Calculated properties

Calculations on a sheet of CuAgS6 (C2/m) (2-layer) with PBEsol+D3(BJ) yield a calculated electronic band gap of 0.00 eV. Calculations on Sb substituting for Sn (SbSn) in SnPtRuSc (I-4m2) (1-in-8 replacement) with r2SCAN yield a DOS near E_F (about ±0.4 eV) of 0.285 states/eV per atom. Calculations on MnSr2O3F (P4/nmm) with r2SCAN (remark: not the ground state) yield a mean atomic volume of 13.8 Å³/atom. With r2SCAN, we obtain for HgInAu5AgMg4 (P2/m) a formation energy of -0.41 eV per atom. Calculations on a Ru2SrBaO6(1 0 0) slab (I-42m) (film thickness 11.1 Å) with r2SCAN yield an average nearest-neighbor distance of 2.072 Å, a slab thickness between the outermost nuclei of 10.55 Å and a min. internuclear distance of 1.835 Å. With r2SCAN, we obtain for the (100) surface of CaMg2Cu2 (I4/mmm) (8.3 Å film) a surface energy of 0.89 J m-2. Calculations on SrMg6Al2 (P4/mmm) with MACE-MPA-0 (machine-learned potential) yield an elastic constant C44 of 27.87 GPa, an isotropic Poisson ratio (VRH) of 0.286, a v_L (polycrystal) of 5.330 km/s, a polycrystalline transverse sound velocity of 2.918 km/s and an elastic-constant Debye temperature T_D of 334.5 K. With HSE06, we obtain for a neutral Pt-on-Pd antisite defect (PtPd) in a sheet of PdPt3Se8 (simulation box of 48 atoms) a calculated maximum gap around the Fermi energy of 1.433 eV and a calculated energy gap between occupied and unoccupied states of 1.433 eV. Calculations on Cd substituting for Zn (CdZn) in Zn4Pt4La3 (C2/m) (1-in-12 replacement) with N12 yield a DOS near E_F (about ±0.4 eV) of 0.544 states/eV per atom. With HISS, we obtain for a neutral P-on-Sb antisite defect (PSb) in Al2GaP2Sb (Cm) (simulation box of 54 atoms) a calculated maximum gap around the Fermi energy of 1.911 eV and a calculated energy gap between occupied and unoccupied states of 1.911 eV. With PBEsol, we obtain for an aluminum selenide(1 1 0) slab (Imm2) (film thickness 18.1 Å) an ionization energy of 6.26 eV. Calculations on LTO NiLa2O4 with HSE06 yield a calculated maximum gap around the Fermi energy of 2.085 eV, a calculated energy gap between occupied and unoccupied states of 2.085 eV and a largest atomic spin magnetic moment of 1.723 Bohr magnetons. As measured, NiLa2O4 (Cmce) has an optical gap of 4.0 eV (for charge-transfer excitations, at an unstated temperature) and an ordered moment of 1.7 μB (for Ni, roughly, by neutron diffraction).